Calculated properties

HoMnO3 in P63cm was studied in HSEsol, where its E_f equals -3.0 eV/atom.
Within r2SCAN+D4, K4Nb6O17 in #33 is found to have an E_f of -2.8 eV/atom.
Within PBE+U, α-MnMoO4 in C2/m is found to have an E_f of -2.1 eV/atom. In the lab, it shows a formation enthalpy of -290.7 kcal/mol (298 K).
Within vdW-DF3-opt2, K2B4O7 in #2 is found to have an E_f of -2.5 eV/atom. In the lab, K2B4O7 (phase not stated) shows a formation enthalpy of -796.9 kcal/mol (polycrystal, 298 K, solution calorimetry).
Within BLYP, Ru2TiSi in Fm-3m is found to have an E_f of -0.7 eV/atom.
ThSi in #62 was studied in PBE, where its E_f equals -0.7 eV/atom. When ThSi (Pnma) is measured, the formation enthalpy is -126 kJ/mol (298 K).
Within SCAN, HgCr2Se4 in #227 is found to have an E_f of -0.7 eV/atom.
Within HSE06, CdCl2-type FeCl2 is found to have an E_f of -1.3 eV/atom. Experiment gives FeCl2 (R-3m) a formation enthalpy of -341.8 kJ/mol (298 K, review of thermochemical data).